Simulation summary

DFT (LDA) gives AlB2-type MgB2 a volume of 9.2 Å³/atom. Experiment gives it a volume of 9.68 Å³/atom (diffraction). DFT-PBE predicts that Ga2AlNAs2 [I-4m2, No. 119] ((001) biaxial strain, ε = -1%) has a volume of 19.1 Å³/atom. DFT (r2SCAN) gives AlB2-type YB2 [P6/mmm, No. 191] (external pressure of 12 GPa) a volume of 11.4 Å³/atom. In experiments on YB2 (P6/mmm) at ambient pressure, the volume is 12.12 Å³/atom (diffraction). PBEsol on HSE06 bands with spin–orbit coupling predicts that cubic BAs [F-43m] (at 8 GPa) has an electron mobility at 300 K (mean over directions) of 1440 cm²/(V s) and a hole mobility at 300 K (mean over directions) of 2096 cm²/(V s).